{"formula": "CuZnIn", "sg": "F-43m", "case": "at the lattice parameters of PtZnIn", "xc": "SCAN", "electronic DOS in a window of about ±0.2 eV centered on the Fermi energy [states/eV per atom]": 0.333, "average electron speed at the Fermi level [10⁵ m/s]": 12.81}
{"formula": "Ag2CdGeTe4", "sg": "I-42m", "xc": "PET-OMAD-S (machine-learned potential)", "VRH shear modulus G [GPa]": 15.38, "E_Hill [GPa]": 41.40, "elastic tensor component C11 [GPa]": 58.55, "elastic tensor component C12 [GPa]": 39.12, "elastic tensor component C13 [GPa]": 37.87, "elastic tensor component C33 [GPa]": 56.68}
{"formula": "InAl3P2Sb2", "sg": "Cm", "case": "applied [010]–[001] shear of +2.25%", "xc": "DFT (r2SCAN)", "frequency of the lowest Γ-point optical mode (negative values denote imaginary frequencies) [cm-1]": 49.18}
{"formula": "NaTlS", "sg": "P4/nmm", "xc": "vdW-DF2", "frequency of the lowest Γ-point optical mode (negative values denote imaginary frequencies) [cm-1]": 42.14}
{"formula": "W4V2CN5", "sg": "P3m1", "xc": "PET-OMAD-S (machine-learned potential)", "remark": "without LO-TO splitting", "top zone-centre optical mode [cm-1]": 769}
{"formula": "La2PtGa", "sg": "Amm2", "xc": "DFT (r2SCAN)", "electronic DOS in a window of about ±0.2 eV centered on the Fermi energy [states/eV per atom]": 0.974, "average electron speed at the Fermi level [10⁵ m/s]": 2.883, "VRH shear modulus G [GPa]": 13.81, "E_Hill [GPa]": 38.78, "Poisson's ratio (Voigt–Reuss–Hill average)": 0.404, "longitudinal wave speed c_L in a polycrystal [km/s]": 3.172}
{"formula": "ZrPtS3Se", "sg": "Cm", "xc": "r²SCAN+D3(BJ)", "a [Å]": 6.307, "unit cell dimension b [Å]": 3.642, "lattice constant c [Å]": 11.21, "theoretical density [g/cc]": 5.953, "⟨d_NN⟩ [Å]": 2.499, "avg. distance from Zr to its 6 NNs [Å]": 2.558}
{"formula": "PdCu", "sg": "P-6m2", "xc": "EAM (force field)", "mean atomic volume [Å³/atom]": 13.6, "measured": "PdCu (Pm-3m): volume 13.34 Å³/atom (diffraction)"}
{"formula": "Mg3Hg3Se4Te2", "sg": "P3m1", "xc": "PET-OMat-S (machine-learned potential)", "VRH shear modulus G [GPa]": 13.87, "E_Hill [GPa]": 37.20, "elastic tensor component C11 [GPa]": 63.34, "elastic tensor component C12 [GPa]": 29.86, "elastic tensor component C13 [GPa]": 25.47, "elastic tensor component C33 [GPa]": 62.53}
{"formula": "LaY3Sb2Se2", "sg": "Pm", "case": "-1.5% biaxial strain in the (100) plane", "xc": "DFT (LDA)", "calculated energy gap [eV]": 0.00}
{"formula": "Ag2RuBr6", "sg": "Fm-3m", "case": "at the lattice parameters of K2RuBr6", "xc": "DFT (r2SCAN)", "remark": "doubtful: the run may have ended in a false, metastable or unconverged electronic or spin state; without LO-TO splitting", "top zone-centre optical mode [cm-1]": 233}
{"formula": "Sr2ScAgO4", "sg": "P4/mmm", "xc": "hybrid DFT (HSE06)", "calculated direct gap E_g,dir [eV]": 3.293}
{"formula": "Zn5S4Te", "sg": "P3m1", "case": "-3% uniaxial strain along [1-100]", "xc": "HSE12s", "calculated direct gap E_g,dir [eV]": 0.906, "E(ε) − E(0) [meV atom⁻¹]": 5.384, "σ_uniaxial (tensile > 0) [GPa]": -2.620}
{"formula": "SnHfO3", "sg": "R3m", "case": "-3% biaxial strain in the (0001) plane", "xc": "LAK", "mean atomic volume [Å³/atom]": 14.1}
{"formula": "Hf2Ti2C", "sg": "P-3m1", "case": "at the lattice parameters of Hf2Ti2O", "xc": "HSEsol", "calculated energy gap [eV]": 0.00}
{"formula": "WPd3", "sg": "I4/mmm", "case": "at 2.5 GPa", "xc": "hybrid DFT (HSE06)", "calculated energy gap [eV]": 0.00}
{"formula": "BaAgGa3", "sg": "I-4m2", "xc": "DFT-PBEsol", "elastic tensor component C33 [GPa]": 86.21, "elastic tensor component C44 [GPa]": 36.31, "Poisson's ratio (Voigt–Reuss–Hill average)": 0.279, "longitudinal wave speed c_L in a polycrystal [km/s]": 3.746, "speed of sound (shear waves, polycrystal) [km/s]": 2.074, "Debye temperature from elastic wave velocities [K]": 245.3}
{"formula": "Al8NP7", "sg": "P-4m2", "xc": "DFT (r2SCAN)", "conduction-band effective mass [m_0]": 0.30}
{"formula": "GeSe2", "sg": "I41/amd", "xc": "MACE-MPA-0 (machine-learned potential)", "frequency of the lowest Γ-point optical mode (negative values denote imaginary frequencies) [cm-1]": -41.25}
{"formula": "ordered Nb2.5Ta0.5Ir", "sg": "P-4m2", "xc": "TM", "electronic DOS in a window of about ±0.2 eV centered on the Fermi energy [states/eV per atom]": 0.612}
{"formula": "NaGaAs", "sg": "C2/m", "case": "(001) in-plane biaxial strain of -3%, no out-of-plane cell relaxation", "xc": "hybrid DFT (HSE06)", "remark": "without LO-TO splitting", "top zone-centre optical mode [cm-1]": 286}
{"formula": "InAlSb2", "sg": "P-4m2", "xc": "DFT (r2SCAN)", "mean atomic volume [Å³/atom]": 32.2}
{"formula": "Hf2Nb5", "sg": "R-3m", "xc": "DFT (r2SCAN)", "theoretical density [g/cc]": 10.22, "⟨d_NN⟩ [Å]": 2.883, "a [Å]": 4.737, "lattice constant c [Å]": 20.60, "average of the 8 shortest interatomic distances from the Hf site [Å]": 2.930}
{"formula": "V3HfCN3", "sg": "I4mm", "xc": "DFT-PBEsol", "remark": "without LO-TO splitting", "top zone-centre optical mode [cm-1]": 716}
{"formula": "AlGa3TiO8", "sg": "Cm", "xc": "DD-PBE0+SOC", "calculated direct gap E_g,dir [eV]": 5.101}
{"formula": "silver aluminum selenide", "sg": "P3m1", "case": "+1.5% axial strain in the [1-100] direction", "xc": "DFT-PBEsol", "E(ε) − E(0) [meV atom⁻¹]": 1.095, "σ_uniaxial (tensile > 0) [GPa]": 1.127}
{"formula": "SrMgSSe", "sg": "R3m", "xc": "hybrid DFT (HSE06)", "calculated direct gap E_g,dir [eV]": 3.654}
{"formula": "TiAs2O6Cl2", "sg": "P-3", "xc": "r²SCAN+D3(BJ)", "maximum phonon frequency at Γ (simulation cell) [cm-1]": 949.4}
{"formula": "SrTiNb2O8", "sg": "C2/m", "xc": "DFT (LDA)", "conduction-band effective mass [m_0]": 1.25}
{"formula": "w-boron nitride", "sg": "P63mc", "case": "-2.4% axial strain in the [11-20] direction", "xc": "hybrid DFT (HSE06)", "calculated direct gap E_g,dir [eV]": 9.805, "measured": "BN (hexagonal (layered), P63/mmc): smallest direct gap 6.42 eV (film, 300 K, photocurrent excitation spectroscopy)"}
{"formula": "InFeF6", "sg": "P-1", "xc": "DFT-PBEsol", "calculated energy gap [eV]": 1.44}
{"formula": "CsRbSc2O4", "sg": "P-6m2", "xc": "DFT-PBEsol", "harmonic average of the effective mass of holes over crystal directions [m_0]": 1.254, "VRH shear modulus G [GPa]": 57.73, "E_Hill [GPa]": 146.1, "elastic tensor component C11 [GPa]": 222.3, "elastic tensor component C12 [GPa]": 68.69}